rock-salt RbBr (Fm-3m): theory against experiment

### Longitudinal speed of sound
| source | value | notes |
|---|---|---|
| measured | 2.59 km/s | at 298 K |
| r2SCAN | 2.66 km/s | calculated |
| r2SCAN+D3 | 2.72 km/s | calculated |
| BEEF-vdW | 2.59 km/s | calculated |
| revPBE+D3 | 2.48 km/s | calculated |
| vdW-DF-cx | 2.55 km/s | calculated |
| PBEsol | 2.603 km/s | calculated |
| revTPSS | 2.5 km/s | calculated |
| AM05 | 2.46 km/s | calculated |
| optB86b-vdW | 2.68 km/s | calculated |
| LDA | 2.819 km/s | calculated |
| LAK | 2.88 km/s | calculated |
| MS2 | 2.64 km/s | calculated |
| PBE | 2.53 km/s | calculated |
| vdW-DF3-opt2 | 2.71 km/s | calculated |

### Lattice constant a
| source | value | notes |
|---|---|---|
| measured | 6.855 Å | rock-salt |
| revTPSS | 6.999 Å | calculated |
| HSEsol | 6.843 Å | calculated |
| LDA | 6.668 Å | calculated |
| rev-vdW-DF2 | 6.872 Å | calculated |
| r2SCAN | 6.927 Å | calculated |
| AM05 | 6.976 Å | calculated |
| HSE06 | 6.973 Å | calculated |
| BEEF-vdW | 7.091 Å | calculated |
| PBEsol | 6.847 Å | calculated |
| PBE0 | 6.97 Å | calculated |
| LAK | 6.862 Å | calculated |
| r2SCAN+D4 | 6.897 Å | calculated |
| PBE | 7.019 Å | calculated |
| RPBE | 7.254 Å | calculated |

### Young's modulus
| source | value | notes |
|---|---|---|
| measured | 17 GPa | polycrystal, 298 K |
| measured | 16.71 GPa | NaCl structure, polycrystal, 298 K, Voigt-Reuss-Hill average of single-crystal constants, from single-crystal elastic constants |
| r2SCAN+D3 | 19 GPa | calculated |
| PBE+D3 | 17.5 GPa | calculated |
| r2SCANh | 18.2 GPa | calculated |
| HSEsol | 18.5 GPa | calculated |
| LDA | 21.42 GPa | calculated |
| PBE | 16.15 GPa | calculated |
| r2SCAN | 18 GPa | calculated |
| PBEsol | 17.88 GPa | calculated |
| rVV10 | 19.2 GPa | calculated |
| LAK | 20.9 GPa | calculated |
| rev-vdW-DF2 | 18.6 GPa | calculated |
| PBE0 | 17 GPa | calculated |
| r2SCAN+rVV10 | 19 GPa | calculated |
| BLYP | 15.1 GPa | calculated |

### C11
| source | value | notes |
|---|---|---|
| measured | 31.7 GPa | rock-salt, single crystal, 300 K |
| HSE06+D3 | 41.6 GPa | calculated |
| PBEsol | 33.53 GPa | calculated |
| revPBE | 19.3 GPa | calculated |
| r2SCAN+D4 | 36.4 GPa | calculated |
| HSE06 | 29.2 GPa | calculated |
| MS2 | 33.2 GPa | calculated |
| rSCAN | 34.25 GPa | calculated |
| r2SCAN | 34.4 GPa | calculated |
| RPBE | 19 GPa | calculated |
| r2SCAN+D3 | 38.7 GPa | calculated |
| PBE0 | 29.2 GPa | calculated |
| r2SCAN0 | 34.8 GPa | calculated |
| LDA | 46.1 GPa | calculated |
| PBE | 27.1 GPa | calculated |

### Formation energy
| source | value | notes |
|---|---|---|
| measured | -389.2 kJ/mol, or -2.017 eV/atom | formation enthalpy, 298 K |
| AM05 | -1.729 eV/atom | calculated |
| rev-vdW-DF2 | -1.804 eV/atom | calculated |
| BEEF-vdW | -1.851 eV/atom | calculated |
| vdW-DF2 | -1.899 eV/atom | calculated |
| PBE0 | -1.914 eV/atom | calculated |
| PBE | -1.847 eV/atom | calculated |
| BEEF-vdW, with its ensemble's spread | -1.851 eV/atom | calculated |
| r2SCAN+D4 | -1.976 eV/atom | calculated |
| LDA | -2.16 eV/atom | calculated |
| MACE-MPA-0 (machine-learned potential) | -1.889 eV/atom | calculated |
| HSE06 | -1.898 eV/atom | calculated |
| PBE+D3(BJ) | -2.011 eV/atom | calculated |
| revPBE+D3(BJ) | -2.042 eV/atom | calculated |
| HSEsol | -1.893 eV/atom | calculated |

### Shear modulus
| source | value | notes |
|---|---|---|
| measured | 6.46 GPa | rock salt, single crystal, 300 K, Hill average of measured single-crystal constants, ultrasonic pulse |
| r2SCAN0 | 7.2 GPa | calculated |
| HSEsol | 7.2 GPa | calculated |
| PBEsol | 6.95 GPa | calculated |
| r2SCAN | 7.07 GPa | calculated |
| PBE | 6.34 GPa | calculated |
| revTPSS | 6.27 GPa | calculated |
| optB86b-vdW | 7.13 GPa | calculated |
| HSE06 | 6.68 GPa | calculated |
| revPBE+D3 | 6.07 GPa | calculated |
| optB88-vdW | 7.27 GPa | calculated |
| MS2 | 7.03 GPa | calculated |
| PBE0 | 6.67 GPa | calculated |
| r2SCAN+rVV10 | 7 GPa | calculated |
| LDA | 8.19 GPa | calculated |

### Electronic dielectric constant
| source | value | notes |
|---|---|---|
| measured | 2.36 | - |
| measured | 2.34 | square of refractive index |
| r2SCAN, on the r2SCAN+rVV10 structure | 2.45 | calculated |
| HSE06+D3 | 2.46 | calculated |
| PBE | 2.46 | calculated |
| revPBE+D3 | 2.45 | calculated |
| HSE06 | 2.36 | calculated |
| RPBE | 2.298 | calculated |
| LDA | 2.73 | calculated |
| PBEsol | 2.589 | calculated |
| r2SCAN+rVV10 with independent particles and G0W0's gap, on the r2SCAN+rVV10 structure | 2.33 | calculated |
| PBE0 | 2.36 | calculated |
| revPBE | 2.32 | calculated |
| PBE+D3 | 2.53 | calculated |
| r2SCAN | 2.41 | calculated |
| r2SCAN+rVV10 shifted to the HSE06 gap | 2.56 | calculated |

### C12
| source | value | notes |
|---|---|---|
| measured | 4.73 GPa | single crystal, 220 K |
| measured | 4.8 GPa | single crystal |
| measured | 4.93 GPa | single crystal, 300 K |
| measured | 5 GPa | cubic, single crystal, 300 K |
| optB86b-vdW | 3.1 GPa | calculated |
| PBE | 4.29 GPa | calculated |
| LDA | 4.57 GPa | calculated |
| HSE06 | 4.4 GPa | calculated |
| r2SCAN0 | 4 GPa | calculated |
| r2SCAN | 3.8 GPa | calculated |
| rVV10 | 3.6 GPa | calculated |
| PBEsol | 4.15 GPa | calculated |
| BLYP | 4.1 GPa | calculated |
| revPBE+D3 | 2.4 GPa | calculated |
| PBE+D3 | 3.4 GPa | calculated |
| HSEsol | 4.3 GPa | calculated |
| BEEF-vdW | 3.9 GPa | calculated |
| PBE0 | 4.3 GPa | calculated |

### Transverse speed of sound
| source | value | notes |
|---|---|---|
| measured | 1.37 km/s | B1, polycrystal |
| measured | 1.382 km/s | NaCl structure, polycrystal, derived from elastic constants and density, VRH average |
| RPBE | 1.36 km/s | calculated |
| BLYP | 1.41 km/s | calculated |
| BEEF-vdW | 1.45 km/s | calculated |
| PBE | 1.413 km/s | calculated |
| rVV10 | 1.47 km/s | calculated |
| r2SCAN | 1.46 km/s | calculated |
| r2SCAN+rVV10 | 1.48 km/s | calculated |
| revPBE+D3 | 1.36 km/s | calculated |
| optB86b-vdW | 1.45 km/s | calculated |
| vdW-DF3-opt2 | 1.47 km/s | calculated |
| PBEsol | 1.424 km/s | calculated |
| LDA | 1.485 km/s | calculated |
| PET-OMAD-S (machine-learned potential) | 1.408 km/s | calculated |
| rev-vdW-DF2 | 1.46 km/s | calculated |

### Volume
| source | value | notes |
|---|---|---|
| measured | 40.65 Å³/atom | diffraction |
| HSE06 | 42.38 Å³/atom | calculated |
| MACE-MPA-0 (a learned potential that was trained on PBE), at its own relaxed structure and not DFT's | 42.89 Å³/atom | calculated |
| PBEsol+D3 | 40.25 Å³/atom | calculated |
| r2SCAN0 | 41.24 Å³/atom | calculated |
| PET-OMAD-S (machine-learned potential) | 40.09 Å³/atom | calculated |
| rVV10 | 40.37 Å³/atom | calculated |
| LDA | 37.08 Å³/atom | calculated |
| vdW-DF2 | 42.97 Å³/atom | calculated |
| RPBE | 47.71 Å³/atom | calculated |
| r2SCAN+rVV10, at 300 K with vibrations | 41.29 Å³/atom | calculated |
| PBE0 | 42.33 Å³/atom | calculated |
| PBE | 43.21 Å³/atom | calculated |
| CHGNet 0.3.0 (machine-learned potential) | 44.01 Å³/atom | calculated |
| r2SCAN | 41.53 Å³/atom | calculated |